Simulation summary

Crystal & Symmetry & expt. & Method & G [GPa] & Elastic modulus [GPa] & Negative ratio of transverse to axial strain & D$_{calc}$ [g/cc] & Bulk modulus under hydrostatic loading [GPa] & Universal elastic anisotropy (A$_U$) \\
\hline
Cl$_5$V & #2 & - & r²SCAN+rVV10 & 8.1 & 20.6 & 0.27 & 2.69 & 14.9 & 0.52 \\
As$_2$FeO$_8$Y & #119 & - & r²SCAN+U & 61.2 & 161 & 0.31 & 4.85 & 138 & 1.1 \\
La$_4$PtSSe$_2$ & #10 & - & r²SCAN+rVV10 & 32.6 & 85.2 & 0.31 & 7.09 & 72.5 & 0.60 \\
TbFe3(BO3)4 & R32 & - & r²SCAN+U & 59.9 & 162 & 0.35 & 4.66 & 174 & 1.7 \\
AuS2O6F2 & P-1 & - & r²SCAN+rVV10 & 7.4 & 19.2 & 0.30 & 4.22 & 14.2 & 7.7 \\
TiNb3Mn8 & Cm & - & r2SCAN & 91.6 & 208 & 0.14 & 7.29 & 95.9 & 0.05 \\
Au$_3$MnZn & #11 & - & r2SCAN & 27.3 & 76.6 & 0.40 & 14.4 & 129 & 4.1 \\
As$_3$BaSi & #1 & - & r²SCAN+rVV10 & 15.4 & 39.7 & 0.29 & 4.72 & 30.6 & 1.5 \\
wurtzite CoO & P63mc & CoO (Fm-3m): Young's modulus = 191 GPa (polycrystal, 298 K), bulk modulus = 190.5 GPa (powder, high-pressure X-ray diffraction); CoO (rock salt, Fm-3m): shear modulus = 69.5 GPa (single crystal, 295 K, Hill average from single-crystal constants, ultrasonic pulse), Poisson's ratio = 0.328 (single crystal, 300 K, Hill average from single-crystal constants, resonance), density = 6.44 g/cm³ (303 K, X-ray density) & r²SCAN+U & 34.8 & 96.6 & 0.39 & 5.21 & 144 & 0.16 \\
ScMgRh2 & P4/mmm & - & r2SCAN & 65.9 & 171 & 0.30 & 7.34 & 140 & 0.01 \\
K-form Cl$_8$N$_4$P$_4$ & - & density = 2.18 g/cm³ (pycnometry) & r²SCAN+rVV10 & 9.0 & 21.8 & 0.20 & 2.30 & 12.2 & 0.78 \\
Ta5W4 & I4/mmm & - & r2SCAN & 73.1 & 200 & 0.36 & 17.8 & 245 & 0.15 \\